Simulation summary

Crystal; Space group; System; measured; Method; Result
Sc2SSe2; I41md, #109; external pressure of 2 GPa; -; r2SCAN; "strong-absorption onset (α = 10 μm⁻¹) 2.838 eV; reflectivity at 589 nm 19.80 %; refractive index at 589 nm 2.603; k at 589 nm 0.000; refractive index at 193 nm 1.446; k at 193 nm 1.332"
CoNi4; I4/m, #87; applied [110]–[001] shear of +3%; -; PBEsol; calculated E_g 0.00 eV
Ti9O17; P-1, #2; (010) in-plane biaxial strain of -1%; unstrained Ti9O17 (P-1): volume = 10.53 Å³/atom (diffraction); PBEsol; average volume per atom 10.3 Å³ per atom
Ti3Nb3Pd2; R32; -; -; HSE06; near-Fermi-level density of states (DOS, window half-width ≈ 0.2 eV) 0.503 states/eV per atom
GeS2; I-42d, #122; (100) in-plane biaxial strain of +1%; -; MS0; CBM effective mass 0.99 mₑ
ScRhSnAl4; P4/mmm, #123; keeping the ScRhGaAl4 lattice; -; PBEsol; "stiffness matrix element C33 237.4 GPa; stiffness matrix element C44 51.43 GPa; Poisson's ratio (Hill) 0.301; aggregate compressional wave velocity V_P 6.352 km s⁻¹; transverse sound velocity v_t of the polycrystalline aggregate 3.390 km s⁻¹; Debye characteristic temperature from elastic data 442.2 K"
CoPtPdCu; F-43m, #216; -; -; HSE12s; "near-Fermi-level density of states (DOS, window half-width ≈ 0.2 eV) 0.511 states/eV per atom; spin polarization near E_F -67.47 %; max. atomic spin moment m_s 2.375 Bohr magnetons"
Cu2MnSiSe4; Pmn21; -; -; TASK; max. atomic spin moment m_s 4.397 Bohr magnetons